Simulation summary

Formula & Symmetry & System & Theory & Remark & Result & expt. \\
\hline
tetragonal CeScSi & I4/mmm & - & DFT (PBEsol) & - & density of states within about 0.2 eV of the Fermi level 3.100 states/eV per atom; spin polarisation near the Fermi level 50.59 %; largest spin moment on one atom 0.689 μB & CeScSi (P-1): ordered moment 1.51 μB (for Ce, 1.5 K, neutron powder diffraction) \\
orthorhombic YCoC$_{2}$ & Amm2 & - & DFT (PBEsol) & - & electron-phonon coupling constant λ 0.252; electrons' mean free path at 300 K 5.596 nm & - \\
tetragonal TiAg$_{5}$ & P4/mmm & - & EAM (force field) & - & elastic constant C44 45.93 GPa; Poisson's ratio (Hill average) 0.368; longitudinal speed of sound in a polycrystal 3.913 km/s; transverse speed of sound in a polycrystal 1.786 km/s; elastic Debye temperature 231.8 K & - \\
tetragonal Rb$_{2}$CdF$_{2}$Cl$_{2}$ & I4/mmm & at 3 GPa & vdW-DF3-opt2 & without LO-TO splitting & highest zone-center phonon 379 cm-1 & - \\